Simulation summary

PBEsol predicts that YMnGe2 (Cmcm, orthorhombic) (remark: not the ground state) has a calculated band gap Eg of 0.00 eV.

HSE06 predicts that SrSnZr2O6 (R3) (at 16 GPa) has a calculated band gap Eg of 3.54 eV.

HSE06 predicts that ScNbN2 (P3m1) has a calculated band gap Eg of 0.00 eV.

HSE06 predicts that CdSiO3 (R-3c, rhombohedral) has a calculated band gap Eg of 4.42 eV. When CdSiO3 (P21/c) is measured, the band gap is 5.1 eV (powder, 10 K, synchrotron UV-VUV luminescence excitation edge).

r2SCAN+rVV10 gives AlSbSe (Cm, monoclinic) (at the lattice parameters of InSbSe) a calculated band gap Eg of 1.32 eV.

HSE12s gives C26H12Cl4GaSe14 (P2_1/m, monoclinic) (at the lattice parameters of C26H12Cl4GaS14) a calculated band gap Eg of 0.00 eV.

HSE06+D3(BJ) gives PtSn2Nb2S10 (P-3m1, trigonal) (under 6 GPa pressure) a calculated band gap Eg of 0.00 eV.

HSE06 predicts that RbKSc2P2O (I4mm, tetragonal) has a calculated band gap Eg of 0.70 eV.

HSE06 predicts that stannite Cu2HgSnTe4 (-1.5% (100) biaxial strain) has a calculated band gap Eg of 0.33 eV.

r2SCAN+rVV10 predicts that L12 PdCu3 (Pm-3m, cubic) (uniaxial [110] strain of -0.75%) has a calculated band gap Eg of 0.00 eV. As measured, unstrained PdCu3 (Fm-3m) has a band gap of 0 eV (a metal, no gap).

r2SCAN gives FeCo4Ni8 (C2/m, monoclinic) (under 4 GPa pressure) a calculated band gap Eg of 0.00 eV.

GLLB-SC gives wurtz-stannite Cu2ZnSiS4 a calculated band gap Eg of 2.99 eV. In experiments on it, the band gap is 3.25 eV (orthorhombic, wurtzite-derived).

PBEsol predicts that Rb2PbHfSe4 (P-1, triclinic) (P-1-ordered) has a calculated band gap Eg of 1.46 eV.

LDA predicts that Ga4Al2PSb5 (P3m1, trigonal) (uniaxial [1-100] strain of +1.5%) has a calculated band gap Eg of 0.00 eV.

HSE06 gives Y3ScO6 (R-3) (+1.5% biaxial strain in the (10-10) plane) a calculated band gap Eg of 6.05 eV.

r2SCAN gives SnSeTe (C2/m, monoclinic) (-0.5% (100) biaxial strain) a calculated band gap Eg of 0.00 eV.